CaPt4In2Sn (R-3m), on the lattice of CaAu4In2Sn by HSEsol+SOC (remark: doubtful: it relaxed to a cell whose proportions differ from the given one's by over 8%) -> density of states within about 0.2 eV of the Fermi level 0.255 states/eV per atom
RuCuAl4 (C2/m) by GGA-PBEsol -> energy of formation -0.36 eV per atom
trigonal Zn3Be3S4Te2 (#156) by r²SCAN -> volume 19.7 Å³ per atom
hexagonal AlAuNb (#194) by MS1 -> density of states within about 0.2 eV of the Fermi level 0.623 states/eV per atom
triclinic C10H4N2S2 (#2) by HSE06+D3(BJ) -> calculated band gap 2.55 eV
tetragonal Cd5OTe4 (#119), at a pressure of 1 GPa by r²SCAN -> mean electron mass 0.08 electron masses
rhombohedral Ga3InN2As2 (#160), at a pressure of 8 GPa by r²SCAN -> calculated band gap 0.00 eV
orthorhombic TiSi (#65) by LDA (VWN) -> density of states within about 0.2 eV of the Fermi level 0.588 states/eV per atom, mean Fermi velocity 4.331 10⁵ m/s
Zr8Pt4Zn3Hg (Immm), +3% biaxial strain in the (001) plane by r²SCAN -> lattice constant a 6.565 Å, lattice constant b 8.222 Å, lattice constant c 11.37 Å, density 10.32 g/cm³, mean distance to the nearest neighbour 2.817 Å, shortest distance from Pt to its first shell of neighbours 2.739 Å
tetragonal TiMgN2 (#122) by GGA-PBEsol -> lowest optical phonon at the zone centre (negative if imaginary) 261.4 cm⁻¹, mean electronic relative permittivity 6.646, long-wavelength refractive index (mean over directions) 2.578, birefringence (extraordinary less ordinary index) 0.181
Nb4W5Ta (P4/mmm) by v2-sregTM -> density of states within about 0.2 eV of the Fermi level 0.692 states/eV per atom
orthorhombic LuLaP2 (#74) by MACE-MPA-0 (machine-learned potential) -> energy of formation -1.53 eV per atom
monoclinic Sn3TiS4Te4 (#5) by r²SCAN -> calculated band gap 0.00 eV
rhombohedral NiBaCl6 (#166), at a pressure of 4 GPa by r²SCAN -> lattice constant a 8.891 Å, lattice constant c 7.685 Å, density 3.870 g/cm³, mean distance to the nearest neighbour 2.324 Å, shortest distance from Ba to its first shell of neighbours 3.130 Å, longest distance from Ba to its first shell of neighbours 3.842 Å
Pt5NiZn4 (P4/mmm) by BEEF-vdW -> density of states within about 0.2 eV of the Fermi level 0.540 states/eV per atom, spin polarisation near the Fermi level -39.62 %, largest spin moment on one atom 0.709 μB
tetragonal Cu3CrTi4 (#123) by r²SCAN -> density of states within about 0.2 eV of the Fermi level 0.866 states/eV per atom, spin polarisation near the Fermi level -10.81 %, largest spin moment on one atom 1.244 μB
tetragonal Ni2Pt3Pd2 (#107), lattice fixed to that of Co2Pt3Ni2 by HISS -> calculated band gap 0.00 eV
tetragonal SnPt4Sr2GeSi2 (#115), at a pressure of 4 GPa by optB88-vdW -> calculated band gap 0.00 eV
trigonal TiZrSe2Te2 (#156), at a pressure of 1.5 GPa by r²SCAN -> calculated band gap 0.00 eV
Ag4CuCl5 (R3m) by MACE-MPA-0 (machine-learned potential) -> lowest optical phonon at the zone centre (negative if imaginary) 11.59 cm⁻¹
Mg5Ni6Al (Immm) by mBEEF -> density of states within about 0.4 eV of the Fermi level 0.504 states/eV per atom
orthorhombic Al3In2PAs4 (#44) by evGW@r2SCAN -> calculated band gap 1.82 eV
Pb7Se3Te4 (R-3m), R-3m order with 29% unlike pairs by r²SCAN -> energy relative to the R3m order -0.061 meV/atom
CsCl-type CoSi (#221), without spin polarization by MN15-L -> calculated band gap 0.00 eV
tetragonal Ag3Ni12Pd (#123) by MS-B86bl -> net moment 0.50 μB per atom
tetragonal Pd4MgSr2Sb3 (#115), +3.6% biaxial (100) strain at constant perpendicular cell length by LDA -> density of states within about 0.2 eV of the Fermi level 0.466 states/eV per atom
orthorhombic C4H6N2S2Sn (#59) by HSE06+D3 -> calculated smallest direct gap 5.071 eV
NiPtPdCu (F-43m) by AM05 (remark: doubtful: it includes the strain energy of another functional's geometry) -> energy of formation -0.03 eV per atom
tetragonal Al3Zr5 (#140), -1.5% uniaxial strain parallel to [001] by r²SCAN (remark: doubtful: the average over energy may be far from the value at the Fermi level itself, and can even change the other way) -> density of states within about 0.4 eV of the Fermi level 1.030 states/eV per atom
triclinic C28H24N2O4S4 (#2) by HSE06+D3(BJ) (remark: doubtful: the cell isn't fully relaxed) -> volume 10.2 Å³ per atom [experiment: volume 10.78 Å³/atom (296 K, diffraction)]
monoclinic VF3 (#12) by PBEsol+DMFT -> largest lasting moment of a d shell in the paramagnet 1.964 μB, largest instantaneous moment of a d shell 2.082 μB
stannite SnZnCu2S4, +2.25% uniaxial strain parallel to [110] by BEEF-vdW -> energy relative to the unstrained cell 2.421 meV/atom, uniaxial stress, positive in tension 1.713 GPa